Calculated properties

With HSE, we obtain for RhLuF₆ [R3̄] a computed band gap of 4.54 eV.
With HSE, we obtain for Sn₃Te₂I₂ [C2/m] a computed band gap of 0.97 eV.
Calculations on ordered Si₀.₁Ge₀.₉ [I4̄m2] (+1.6% strain applied along the [110] axis) with r2SCAN0 yield a computed band gap of 1.56 eV.
Calculations on LiCuGa2Se4 [I-42m] (+1% uniaxial strain along [100]) with AM05 yield a computed band gap of 0.53 eV.
With HSE06+D3(BJ), we obtain for SnTiNb₂S₈ [P1̄] (uniaxially strained by +3% along [001], zero transverse strain) a computed band gap of 0.00 eV.
Calculations on ZnBeO₂ [I4̄2d] ((100)-plane biaxial strain: +0.5%) with GGA-PBEsol yield a computed band gap of 2.73 eV.
With TASK, we obtain for Ga₂SrTe₄ [I422] a computed band gap of 1.16 eV. Experimentally, Ga2SrTe4 (I4/mcm) has a band gap of 0.93 eV (powder, 295 K, diffuse reflectance).
With HSE, we obtain for CrB-type yttrium monosilicide [Cmcm] (uniaxially strained by +1.6% along [100], zero transverse strain) a computed band gap of 0.00 eV. As measured, unstrained YSi (Cmcm) has a band gap of 0 eV (metallic, no gap).
Calculations on ilmenite-type lithium metatantalate with GGA-PBEsol yield a computed band gap of 4.46 eV. Experimentally, LiTaO3 (R3c) has a band gap of 4.64 eV (optical absorption edge).
With LDA (VWN), we obtain for NiAuY [Imma] a computed band gap of 0.00 eV.
Calculations on TeO2 [Aea2] with r2SCAN+D3(BJ) yield a computed band gap of 0.00 eV. In the lab, TeO2 (amorphous) shows an optical gap of 3.44 eV.
Calculations on Ca2ZnRu2 [C2/m] with HISS yield a computed band gap of 0.00 eV.